At the DFT-r2SCAN level, a (010)-oriented surface of WRuCu2Al6 (Amm2) (8.5 Å film) shows a work function of 4.48 eV.
According to SevenNet-0 (machine-learned potential), ordered CsRbTe0.5Se0.5 (Imma) has a polycrystalline transverse sound velocity of 1.141 km s⁻¹ and a Debye characteristic temperature from elastic data of 101.9 K.
At the DFT-r2SCAN level, a neutral K vacancy in K2HgSnSe4 (I-42m) (32-atom cell) shows an average outward breathing displacement of the defect's nearest neighbours of -0.054 Å and a max. displacement of host atoms of 0.437 Å.
At the DFT-HSE06 level, Cu_Ir in MnIrPt2 (P4/mmm) (1 in 8) shows a near-Fermi-level density of states (DOS, window half-width ≈ 0.4 eV) of 0.531 states/eV per atom, a near-EF spin polarization of 1.32 %, a total spin magnetic moment of the cell of 0.692 μB and a largest atomic spin magnetic moment of 4.325 μB.
According to PBEsol+U, Cu_Sn in ilmenite-type CaSnO3 (1 in 6) has a computed widest band gap in the vicinity of the Fermi level of 1.903 eV and a computed energy gap between occupied and unoccupied states of 0.000 eV. Experiment gives undoped CaSnO3 (R-3) a band gap of 4.4 eV (powder, optical absorption).
At the DFT-r2SCAN level, the (001) surface of Au4Cu4Ge (I4/mmm) (3.8 Å film) (remark: doubtful) shows a near-Fermi-level density of states (DOS, window half-width ≈ 0.2 eV) of 0.441 states/eV per atom.
At the DFT-r2SCAN level, a (10-10)-oriented surface of Zr3Ir2RhAl3 (P-62m) (18.3 Å film) shows a computed band gap of 0.00 eV.
At the DFT-HSE06 level, a (100)-oriented surface of BaZnO2 (Pnma) (14.9 Å film) shows a computed smallest valence-to-conduction band gap at the same k-point of 2.457 eV.
At the DFT-PBEsol level, a (010) film of PdNi2P (about 8 Å thick (on the ordered crystal's own axes)) shows a computed band gap of 0.00 eV.
At the DFT-HSE06 level, the (010) surface of HfTi3Si4 (Pmc21) (10.1 Å film) (remark: doubtful: it includes the strain energy of another functional's geometry) shows a surface formation energy of 2.62 J/m².
According to DFT-PBEsol, a neutral Sn vacancy in PdSnSe3 (C2/m) (30-atom cell, from the pure elements) (remark: doubtful: it includes the strain energy of another functional's geometry) has an E_form of 2.57 eV.
At the DFT-r2SCAN level, a sheet of ordered InSe0.5S0.5 shows a formation energy of -0.68 eV per atom.